InGa2AlSb4 in R3m | PBEsol | formation energy: -0.1 eV/atom
Ba4 Bi1 Sb1 in I4mm, no. 107 | PET-MAD-S 1.6 (machine-learned potential) | volume: 44 Å³/atom
ordered Mg0.25Cd0.5Zn0.25O in Pm, no. 6, (100) in-plane biaxial strain of +1.6%, no out-of-plane cell relaxation | PBEsol | hole mass (harmonic mean over directions): 0.344 m_e | energy relative to the unstrained cell: 5.574 meV/atom | mean in-plane stress, positive in tension: 4.178 GPa
TmN in Fm-3m, +1.2% shear strain between [001] and [110] | PBE | mean distance to the nearest neighbour: 2.413 Å | shortest distance from N to its first shell of neighbours: 2.413 Å | longest distance from N to its first shell of neighbours: 2.413 Å
ordered Zr0.5Ti0.5O2 in P-4m2, no. 115 | MACE-MPA-0 (machine-learned potential) | volume: 11 Å³/atom
AlBNAs in P-6m2, at 1.5 GPa | PBE+D3(BJ) (remark: without LO-TO splitting) | highest zone-center phonon: 969 cm-1
ordered Ge0.125Si0.875 in Amm2, no. 38, -0.5% (100) biaxial strain | Tersoff (force field) | energy relative to the unstrained cell: 0.628 meV/atom | mean in-plane stress, positive in tension: -1.000 GPa
ordered Hf0.5Ti0.5Se2, sheet, uniaxially strained by +4% along a shortest lattice vector, transverse dimensions unchanged | PBE | ionization potential: 5.3 eV
Mg1 O3 Si1 in Cm, no. 8, +0.75% (100) biaxial strain | PBEsol | volume: 10 Å³/atom [measured: unstrained Mg1 O3 Si1 (Pbca): volume 10.41 Å³/atom (diffraction)]
Al6 Dy1 Fe5 Ga1 in Imm2, no. 44 | PBE | lattice constant a: 5.021 Å | lattice constant b: 8.665 Å | lattice constant c: 8.622 Å
CuAu-ordered In0.5Ga0.5P | PBEsol | elastic constant C33: 113.3 GPa | elastic constant C44: 52.24 GPa | Vickers hardness (empirical estimate): 6.108 GPa | longitudinal speed of sound in a polycrystal: 5.330 km/s | transverse speed of sound in a polycrystal: 2.991 km/s | elastic Debye temperature: 350.4 K
beta-Ag2Te in P21/c, no. 14, +1.6% (010) biaxial strain | PBE | volume: 24 Å³/atom [measured: unstrained Ag2Te (P21/c): volume 22.56 Å³/atom (297 K, diffraction)]
Au2 In1 Pb1 Sn2 in R3m, no. 160 | MACE-MPA-0 (machine-learned potential) | elastic constant C44: 17.06 GPa
Mg2 O8 Te3 in C2/c, no. 15 | r2SCAN | electron effective mass: 2.53 m_e
GeO, sheet | PBE (remark: doubtful) | mean in-plane Young's modulus of the sheet: 56.06 N/m
ordered Sb2Se0.5Te2.5 in Cm, no. 8 | PET-OMat-S+D3(BJ) (machine-learned potential) | formation energy: -0.1 eV/atom
Cr4 La1 O12 Sm3 in Pm, no. 6 | PBE+U | formation energy: -3.2 eV/atom
As2 Ba4 O1 in I4/mmm, no. 139, lattice parameters set to Ba4Sb2O values | HSE06@PBE | theoretical band gap: 1.4 eV
FeSe in Cmme | LDA | volume: 18 Å³/atom [measured: FeSe (P4/nmm): volume 19.68 Å³/atom (293 K, diffraction)]
CuIn in Pm-3m | r2SCAN+D3(BJ) (remark: doubtful: it includes the strain energy of another functional's geometry) | energy relative to the P3m1 structure: -94.08 meV/atom
YFeSi in P4/nmm | PBE | formation energy: -0.7 eV/atom
Al2 Ru1 in I4/mmm, no. 139, (001) in-plane biaxial strain of +1%, no out-of-plane cell relaxation | PBE | lowest optical phonon at the zone centre (negative if imaginary): 235.9 cm⁻¹
ordered BaSn0.5Ge0.5Te2, sheet | PBE (remark: doubtful) | ionization potential: 3.5 eV
YSc2InN4 in P2/m, +0.5% uniaxial strain along [001] | PBE | theoretical band gap: 0.8 eV